compound; space group; case; functional; remark; volume per atom [Å³ per atom]; experiment
Ti3Fe2Pd; P4/mmm, No. 123; -; DFT-r2SCAN; -; 13.7; -
Ni8CuAu3; P-6m2; at 3 GPa; DFT-PBEsol; -; 12.2; -
Te3MoO12; Pmmm, No. 47; -; DFT-PBEsol; -; 13.7; -
La6GdSe8; Fm-3m, No. 225; biaxial ε_∥ = -2.4%, (001) plane; DFT-r2SCAN; -; 28.7; -
Zr5Zn4Al; P4/mmm, No. 123; -; PET-MAD-S 1.6 (machine-learned potential); -; 18.5; -
Ba2CoZnO2S2; P3m1, No. 156; -; BEEF-vdW; -; 21.9; -
brannerite-type zinc metavanadate; -; uniaxial strain ε = +2% along [001]; DFT-PBEsol; -; 11.2; unstrained ZnV2O6 (C2): volume = 11.07 Å³/atom (diffraction)
Mn2SnAl; P4/mmm, No. 123; -; DFT-r2SCAN; doubtful: it relaxed to a cell whose proportions differ from the given one's by over 8%; 16.2; -
V3Se; I-42m, No. 121; uniaxial strain ε = +4.5% along [001]; PET-MAD-S 1.6 (machine-learned potential); -; 13.8; -
TaV3Co4Ge4; Pm, No. 6; -; DFT-PBEsol; -; 12.8; -
C18H15IF3NO; P1, No. 1; -; rVV10; doubtful: the cell isn't fully relaxed; 10.5; -
Ni3Cu; I4/mmm, No. 139; -; MACE-MPA-0 (machine-learned potential); -; 11.2; -